Computed values

LDA predicts that rhombohedral Zr$_2$CrN (R-3m) (remark: doubtful: it relaxed to a cell whose proportions differ from the given one's by over 8%) has a volume of 14.3 Å³/atom.
LDA gives orthorhombic RbNa$_2$H$_3$ (Immm) a volume of 16.9 Å³/atom.
HSE06 predicts that full-Heusler Co$_2$MnGa (under uniaxial strain of +4.5% in the [111] direction, other dimensions fixed) has a net magnetic moment of 1.90 μB/atom. In experiments on unstrained Co2MnGa (L21 full Heusler (Cu2MnAl type), Fm-3m), the saturation moment per atom is 1.012 μB (magnetometry).
PBEsol predicts that cubic LiAu$_2$Si (Fm-3m) has a lowest optical phonon at the zone centre (negative if imaginary) of 77.57 cm⁻¹ and an electrons' mean free path at 300 K of 5.993 nm.
BEEF-vdW gives orthorhombic Nb$_2$PdPt$_5$ (C222) a density of states within about 0.4 eV of the Fermi level of 0.580 states/eV per atom and an energy of mixing from NbPd3 and NbPt3 in the I4/mmm structure of -8.383 meV/atom.
r2SCAN gives Ge4PbC3 (P3m1) a formation energy of 0.82 eV/atom.
HSE06 gives rhombohedral RbCd$_4$P$_2$As (R-3m) a volume of 26.2 Å³/atom.
HISS gives tetragonal ZrCuAl$_2$ (P4/mmm) a lowest optical phonon at the zone centre (negative if imaginary) of 111.8 cm⁻¹.
r2SCAN gives CsCl-type TiCo a volume of 13.3 Å³/atom.
BEEF-vdW predicts that VNbGe4 (C2/m) has a density of states within about 0.2 eV of the Fermi level of 0.401 states/eV per atom.
PBEsol gives LiYPdSn (F-43m) a formation energy of -0.86 eV/atom.
LDA predicts that monoclinic PbSn$_5$Te$_6$ (C2/m) has a volume of 30.8 Å³/atom.